First-principles data

According to HSE06@PBE, Zn4SnSiO8 (space group No. 216) has a calculated minimum direct band gap of 3.306 eV.

According to PET-OMAD-S (machine-learned potential), Li4PdCdAl2 (space group R3m) has a Hill shear modulus of 28.95 GPa, an aggregate Young's modulus Y (VRH) of 74.06 GPa, a c11 of 110.9 GPa, a c12 of 35.62 GPa, a c13 of 22.60 GPa and a c33 of 119.6 GPa.

At the DFT (LDA) level, omeiite (OsAs2) (ε_biax = +1.5% in the (010) plane) shows a lowest zone-center optical phonon frequency (negative if imaginary) of 126.1 cm-1.

At the MACE-MPA-0+D3(BJ) (machine-learned potential) level, LuScAl2O6 (space group No. 146) shows a formation energy from the elements of -3.53 eV/atom.

According to MACE-MPA-0 (machine-learned potential), SbNbS4 (space group I-4) has a volume of 30.6 A^3/atom.

At the DFT-PBEsol level, Hf2Ta2NbC5 (space group R-3m) (+2% biaxial strain in the (0001) plane) shows a volume of 11.7 A^3/atom.

According to DFT-PBEsol, 15R-zinc monosulfide has a static ε_r of 8.9. Measurements on ZnS (F-43m) find a static permittivity of 8.37 (300 K).

According to MACE-MPA-0 (machine-learned potential), Ni2TlAl (space group No. 123) has a formation energy from the elements of -0.01 eV/atom.

At the DFT (r2SCAN) level, Ba3BPO7 (space group No. 186) shows a cell length a of 5.521 Å, a lattice parameter c of 14.70 Å, a calculated density of 4.843 g/cc, a mean distance to the closest neighbouring atom of 1.775 Å, a d_min(O–first shell) of 1.392 Å and a maximum first-shell bond length around oxygen of 1.540 Å. In the lab, it shows a = 5.49, c = 14.755 Å and a density of 4.883 g/cm³ (hexagonal, calculated from X-ray cell).

At the DFT (r2SCAN) level, Au3La (space group No. 123) shows a c13 of 75.76 GPa, a c33 of 102.2 GPa, a c44 of 11.07 GPa, a polycrystalline Poisson's ratio ν (Hill average) of 0.431, a v_L (polycrystal) of 2.755 km/s and a transverse elastic wave velocity in the polycrystal of 0.956 km/s.

According to WC, BaHfFe2Si2 (space group No. 99) (ε_biax = +1.6% in the (100) plane) has a DOS near E_F (about ±0.2 eV) of 0.787 states/eV per atom.

At the DFT-PBEsol level, SnSiC2 (space group P3m1) (P3m1 order with 38% unlike pairs) shows a harmonic mean of the directional hole effective masses of 0.500 mₑ and an energy relative to the P3m1 ordering with 25% unlike pairs of -8.065 meV/atom.

At the DFT-PBEsol level, GeSiCSn (space group Pm) (-1.5% biaxial strain in the (010) plane, other dimensions held) shows a DOS near E_F (about ±0.2 eV) of 0.316 states/eV per atom, a strain energy of 4.384 meV/atom and an average in-plane stress (tensile positive) of -2.518 GPa.

At the DFT-PBEsol level, TiPtPd2Si4 (space group No. 6) (uniaxial [010] strain of -3%, laterally clamped) shows a mean distance to the closest neighbouring atom of 2.444 Å, a d_min(Si–first shell) of 2.410 Å and a maximum first-shell bond length around silicon of 2.663 Å.

According to PBE+D3(BJ), In2PBr (space group No. 160) has a c13 of 9.78 GPa, a c33 of 25.34 GPa, a c44 of 4.06 GPa and a polycrystalline Poisson's ratio ν (Hill average) of 0.322.

According to DFT-PBE, cubic lanthanum aluminium oxide has a volume of 11.1 A^3/atom. Measurements on it find a volume of 11.11 Å³/atom (diffraction).